Simulation summary

Q: What does PBEsol give for Al1 Sb1 [P6_3/mmc, No. 194] ((0001) plane strained biaxially by +2%)?
A: The mean atomic volume is 23.4 Å³/atom.
When unstrained Al1 Sb1 (F-43m) is measured, the volume is 28.86 Å³/atom (diffraction).

Task: estimate the r2SCAN result for Al4 As3 In2 P3 [P3m1, No. 156].
Answer: lowest Γ-point phonon frequency excluding acoustic modes (imaginary reported as negative) 40.12 cm^-1, mean electronic dielectric constant ε∞ 8.427 and long-wavelength index of refraction (isotropic average) 2.903

Task: estimate the SG4 result for ZrTa5Pt2 [P-4m2].
Answer: density of states within about 0.2 eV of the Fermi energy 0.721 states/eV per atom

Task: estimate the PBEsol result for As4 Ca2 Hf1 Zr1 [P2/m, No. 10].
Answer: mean atomic volume 22.1 Å³/atom